As measured, unstrained YAlO3 (Pnma) has a refractive index of 1.97 (mean index). As measured, unstrained YAlO3 (orthorhombic distorted perovskite (Pbnm), Pnma) has an electronic permittivity of 3.677 (single crystal, along a, 300 K, spectroscopic ellipsometry).
Task: estimate the r²SCAN result for orthorhombic YAlO3 (#74) (-2% uniaxial strain along [100]).
Answer: min. optical phonon freq. at Γ (imag. as negative) 93.80 cm⁻¹, average ε_∞ 3.937 and direction-averaged n(0) 1.984

Task: estimate the MACE-MPA-0 (machine-learned potential) result for tetragonal ordered AuGa0.5Al0.5Se2 (#121).
Answer: V/N 25.2 A^3/atom

Measurements on Cu2ZnI4 (I-42m) find a band gap of 3.1 eV (film, optical absorption).
Q: What does r²SCAN give for tetragonal Cu2ZnI4 (#121)?
A: The calculated minimum direct energy gap is 2.132 eV.

Q: What does GGA-PBEsol give for monoclinic KHClI (#6) (at 4 GPa)?
A: The min. optical phonon freq. at Γ (imag. as negative) is 55.86 cm⁻¹, the average ε_∞ is 3.595 and the direction-averaged n(0) is 1.896.

Q: What does GGA-PBEsol give for rhombohedral ordered Ga0.8Al0.2P (#160)?
A: The electron band mass is 0.38 m0.

Measurements on InNbO4 (P2/c) find a volume of 11.96 Å³/atom (diffraction).
Q: What does SevenNet-l3i5+D3(BJ) (machine-learned potential) give for orthorhombic InNbO4 (#65)?
A: The V/N is 12.7 A^3/atom.

Task: estimate the r2SCAN+D4 result for orthorhombic RbLiCdSeS (#20).
Answer: average ε_∞ 4.332 and direction-averaged n(0) 2.081

Task: estimate the GGA-PBEsol result for ilmenite-type ZnGeO3 (#148).
Answer: calculated band gap E_g 2.37 eV

Task: estimate the r²SCAN result for tetragonal Sc3NiCu2 (#123).
Answer: basal-plane ρ_e-ph at room temperature 18.23 μΩ·cm, phonon-limited electrical resistivity ρ_c at room temperature 30.95 μΩ·cm, total EPC strength λ 0.441 and mean free path of electrons at room temperature 4.563 nm

Q: What does GGA-PBEsol give for trigonal W3VSi2C6 (#156)?
A: The min. optical phonon freq. at Γ (imag. as negative) is 32.06 cm⁻¹.

When Ta2AlC (211 MAX phase, P63/mmc) is measured, the band gap is 0 eV (a metal, no gap).
Task: estimate the LDA result for rhombohedral Ta2AlC (#160).
Answer: calculated band gap E_g 0.00 eV

Q: What does GGA-PBEsol give for cubic Zr6PdIn (#200)?
A: The density of states within about 0.2 eV of the Fermi energy is 1.150 states/eV per atom, the G_VRH is 43.43 GPa, the Young's modulus (Voigt–Reuss–Hill average) is 115.7 GPa, the elastic stiffness c11 is 204.4 GPa, the elastic stiffness c12 is 69.55 GPa and the elastic stiffness c44 is 32.10 GPa.

Task: estimate the r²SCAN result for tetragonal Ta4CoSi (#97).
Answer: density of states within about 0.2 eV of the Fermi energy 0.847 states/eV per atom, direction-averaged Drude plasma frequency 3.122 eV, Drude ħω_p (ab-plane component) 3.078 eV, ħω_p,c 3.209 eV, orientation-averaged ρλ product 12.92 10⁻¹⁶ Ω m² and product of resistivity and electron mean free path in the ab plane 12.76 10⁻¹⁶ Ω m²

Q: What does r²SCAN give for HfCuNiAl (P63mc)?
A: The V/N is 14.6 A^3/atom.

Task: estimate the HSE06 result for Ni5Au (P4/mmm).
Answer: magnetic moment 0.79 Bohr magnetons per atom

Task: estimate the r2SCANh result for tetragonal PbSn4SeTe4 (#107) (+3% biaxial strain in the (100) plane, other dimensions held).
Answer: calculated minimum direct energy gap 0.762 eV

Q: What does GGA-PBEsol give for rhombohedral ordered Si0.5Ge0.5 (#166)?
A: The calculated minimum direct energy gap is 0.456 eV.

In experiments on GaAs0.2Sb0.8 (alloy, F-43m), the band gap is 0.68 eV (polycrystal, 300 K, optical).
Q: What does r²SCAN give for Ga5AsSb4 (Cm)?
A: The calculated minimum direct energy gap is 0.345 eV.

Q: What does SevenNet-0 (machine-learned potential) give for WMo5Al2 (P-4m2)?
A: The elastic stiffness c44 is 73.87 GPa, the VRH Poisson's ratio is 0.334, the longitudinal wave speed c_L in a polycrystal is 6.195 km s⁻¹, the S-wave velocity of the polycrystalline material is 3.090 km s⁻¹ and the Debye characteristic temperature from elastic data is 414.4 K.

Q: What does r²SCAN give for Ga5P3As2 (Cm) (at 3 GPa) (remark: without LO-TO splitting)?
A: The highest optical phonon frequency at Γ is 390 cm⁻¹.

Task: estimate the TPSS result for trigonal ordered Ge0.75Si0.25 (#164).
Answer: E_f 0.03 eV per atom

Q: What does HSE06 give for C15 YIr2?
A: The min. optical phonon freq. at Γ (imag. as negative) is 36.11 cm⁻¹.

Task: estimate the AFQMC result for orthorhombic GaO (#71).
Answer: E_coh 4.581 eV per atom

Q: What does PET-MAD-S 1.6 (machine-learned potential) give for cubic CaAlF6 (#225) (+0.75% uniaxial strain along [111])?
A: The elastic strain energy is 0.072 meV/atom and the uniaxial tensile stress (negative in compression) is 0.182 GPa.